Computed values

## NiFe [#166]
EAM (force field) results
atomic volume: 10.6 Å^3/atom
expt.: NiFe (P4/mmm): volume 11.49 Å³/atom (diffraction)

## SnVS4 [#10], antimony at the tin position, 1 of 4 replaced
PBE+D3(BJ) results
remark: not the ground state
mean density of states in a window of roughly ±0.4 eV centred on EF: 0.494 states/eV per atom
M_tot per cell: 0.008 Bohr magnetons
largest on-site spin moment: 0.850 Bohr magnetons

## Al4N3F3 [C2], (100) surface, 8.2 Å film
HSE06@PBE results
conduction band minimum below the vacuum level: 2.21 eV

## AlInP2 [#156], zinc at the aluminum position (site 1 of 3), 11.1% Zn doping
PBEsol results
unit cell dimension a: 4.005 Å
c lattice constant: 19.62 Å
mean dopant–neighbour distance over the 4 closest atoms: 2.398 Å
volume change per atom: -0.478 %

## InCuSe2 [#160], (11-20) facet, 4.1 Å thin film
PBE results
surface energy γ: 0.22 J/m²

## CuTi [#129], (001) biaxial strain, ε∥ = -1.5%
revPBE results
mean density of states in a window of roughly ±0.4 eV centred on EF: 0.561 states/eV per atom

## Al2GaSb3 [#44], (100) facet, 8.7 Å thin film
PBEsol results
surface energy γ: 0.60 J/m²

## ScAg2, (001) film, about 14 Å thick, with Zn for the outermost Ag
PBE results
⟨dNN⟩: 2.914 Å
vertical distance between the top and bottom atoms: 11.89 Å
substituent–host NN distance in the slab: 2.888 Å